When Ga substituting for B (Ga$_\text{B}$) (site 2 of 2) in Al$_2$B$_3$N$_5$ (space group Imm2) (1 in every 15 substituted) is calculated with HISS, the calculated largest spacing between adjacent energy levels near the Fermi level is 5.284 eV and the calculated energy gap between occupied and unoccupied states is 5.284 eV.
When Zr substituting for In (Zr$_\text{In}$) in 3R-silver indium oxide (1 in every 7 substituted) is calculated with LDA, the calculated largest spacing between adjacent energy levels near the Fermi level is 0.514 eV and the calculated energy gap between occupied and unoccupied states is 0.000 eV. When undoped AgInO2 (R-3m) is measured, the optical gap is 1.9 eV (optical onset).
When a neutral Ge-site vacancy (V$_\text{Ge}$) (6-fold site) in CdZnGeO$_4$ (space group Cm) (28-atom simulation cell) is calculated with PBEsol (remark: doubtful), the calculated largest spacing between adjacent energy levels near the Fermi level is 0.486 eV.
We ran PBEsol on Mg substituting for Cu in Cu2ZnSnSe4 (space group I-42m) (1 in 8) and found that its calculated largest spacing between adjacent energy levels near the Fermi level is 0.225 eV and its calculated energy gap between occupied and unoccupied states is 0.000 eV. Experimentally, undoped Cu2ZnSnSe4 (I-4) has a band gap of 1.05 eV (single crystal, electrolyte electroreflectance).
We ran PBEsol on a neutral O-site vacancy (V$_\text{O}$) (site 1 of 3) in CaPbHf$_2$O$_6$ (space group Imm2) (40-atom simulation cell) and found that its calculated largest spacing between adjacent energy levels near the Fermi level is 1.893 eV and its calculated energy gap between occupied and unoccupied states is 1.151 eV.
We ran HSE06 on Br substituting for S in AuGaS2 (space group R-3m) (7.14% Br) and found that its calculated largest spacing between adjacent energy levels near the Fermi level is 1.566 eV and its calculated energy gap between occupied and unoccupied states is 0.000 eV.
We ran LDA on a neutral Pb-site vacancy (V$_\text{Pb}$) in Cs$_2$Pb$_2$STe$_2$ (space group C2/m) (28-atom simulation cell) and found that its calculated largest spacing between adjacent energy levels near the Fermi level is 0.846 eV and its calculated energy gap between occupied and unoccupied states is 0.000 eV.
We ran LDA on Ti substituting for W (Ti$_\text{W}$) in tungsten trioxide (WO$_3$) (space group P4/nmm) (with 25% titanium) and found that its calculated largest spacing between adjacent energy levels near the Fermi level is 1.253 eV and its calculated energy gap between occupied and unoccupied states is 0.000 eV. Experiment gives undoped WO3 (P21/c) a band gap of 2.7 eV (indirect).
When a neutral O vacancy (site 4 of 4) in Lu2TaNbO8 (space group P2) (24-atom cell) is calculated with HSE06, the calculated largest spacing between adjacent energy levels near the Fermi level is 3.255 eV and the calculated energy gap between occupied and unoccupied states is 1.849 eV.
We ran MS-PBEl on CsSc$_2$F$_7$ (space group Cmmm) and found that its calculated largest spacing between adjacent energy levels near the Fermi level is 6.210 eV and its calculated energy gap between occupied and unoccupied states is 6.210 eV.
We ran r²SCAN on Hf substituting for Cd (Hf$_\text{Cd}$) in ilmenite cadmium metastannate (1 in every 8 substituted) and found that its calculated largest spacing between adjacent energy levels near the Fermi level is 1.625 eV and its calculated energy gap between occupied and unoccupied states is 0.000 eV. Experiment gives undoped CdSnO3 (ilmenite, R-3) a band gap of 3.07 eV.
We ran HSE06 on Sn substituting for Cu in CuPN2 (space group I-42d) (1 in 8) and found that its calculated largest spacing between adjacent energy levels near the Fermi level is 1.214 eV and its calculated energy gap between occupied and unoccupied states is 0.000 eV.
When Co substituting for Zn in wurtzite ZnO (space group P63mc) (1 in 24) is calculated with HSE06 (remark: doubtful), the calculated largest spacing between adjacent energy levels near the Fermi level is 2.019 eV. In the lab, undoped ZnO (wurtzite, P63mc) shows a band gap of 3.4 eV (300 K).
We ran r2SCAN+D3(BJ) on In substituting for Ge (In$_\text{Ge}$) in orthorhombic magnesium germanium nitride (1 in every 8 substituted) and found that its calculated largest spacing between adjacent energy levels near the Fermi level is 2.884 eV and its calculated energy gap between occupied and unoccupied states is 0.000 eV. In experiments on MgGeN2 (Pna21), the band gap is 4.28 eV (film, optical transmittance).
When P substituting for Te (P$_\text{Te}$) (site 1 of 4) in ditellurium bromide (Te$_2$Br) (space group Pnma) (1 in every 32 substituted) is calculated with HSE06+D3(BJ), the calculated largest spacing between adjacent energy levels near the Fermi level is 0.223 eV and the calculated energy gap between occupied and unoccupied states is 0.000 eV. When undoped Te2Br (phase not stated) is measured, the optical gap is 0.6 eV (powder, diffuse reflectance).
We ran DSH on a neutral Te-site vacancy (V$_\text{Te}$) (next to 1 In) in BiInTe$_3$ (space group P$\bar{1}$) (30-atom simulation cell) and found that its calculated largest spacing between adjacent energy levels near the Fermi level is 1.238 eV and its calculated energy gap between occupied and unoccupied states is 1.238 eV.
When sodium manganese pyrophosphate (Na$_2$MnP$_2$O$_7$) (space group P$\bar{1}$) is calculated with GW (G0W0@r2SCAN), the calculated largest spacing between adjacent energy levels near the Fermi level is 5.929 eV and the calculated energy gap between occupied and unoccupied states is 5.929 eV.
When Sn substituting for In (Sn$_\text{In}$) in InPS$_2$Se$_2$ (space group P1) (1 in every 6 substituted) is calculated with HSE06, the calculated largest spacing between adjacent energy levels near the Fermi level is 1.323 eV and the calculated energy gap between occupied and unoccupied states is 0.000 eV.
We ran HSE06 on Bi substituting for Te (Bi$_\text{Te}$) (site 4 of 4) in Pb$_7$SSe$_2$Te$_4$ (space group P1) (1 in every 8 substituted) and found that its calculated largest spacing between adjacent energy levels near the Fermi level is 0.534 eV and its calculated energy gap between occupied and unoccupied states is 0.000 eV.
We ran PBEsol on Ga$_3$AlSeTe$_5$ (space group Cm) and found that its calculated largest spacing between adjacent energy levels near the Fermi level is 0.423 eV and its calculated energy gap between occupied and unoccupied states is 0.423 eV.
We ran r2SCAN0 on Ti substituting for Sc (Ti$_\text{Sc}$) in ScIn$_2$N$_3$ (space group P$\bar{3}$m1) (1 in every 4 substituted) (remark: doubtful) and found that its calculated largest spacing between adjacent energy levels near the Fermi level is 2.289 eV.
When Sb substituting for Y (Sb$_\text{Y}$) in monoclinic yttrium niobate (1 in every 4 substituted) is calculated with HSE06, the calculated largest spacing between adjacent energy levels near the Fermi level is 3.544 eV and the calculated energy gap between occupied and unoccupied states is 3.544 eV. Experimentally, undoped YNbO4 (C2/c) has an optical gap of 4.3 eV (luminescence excitation spectrum).
When Ag substituting for Ti (Ag$_\text{Ti}$) in anatase (titanium dioxide) (1 in every 10 substituted) is calculated with DD-r2SCANH (remark: doubtful), the calculated largest spacing between adjacent energy levels near the Fermi level is 1.911 eV. In the lab, undoped TiO2 (anatase, I41/amd) shows a band gap of 3.2 eV (bulk value).
We ran DD-r2SCANH on a neutral Si-site vacancy (V$_\text{Si}$) in calcium silicon nitride (CaSiN$_2$) (space group I$\bar{4}$2d) (64-atom simulation cell) (remark: doubtful) and found that its calculated largest spacing between adjacent energy levels near the Fermi level is 2.461 eV. Experimentally, undoped CaSiN2 (Pbca) has an optical gap of 4.5 eV (at an unstated temperature, by diffuse reflectance).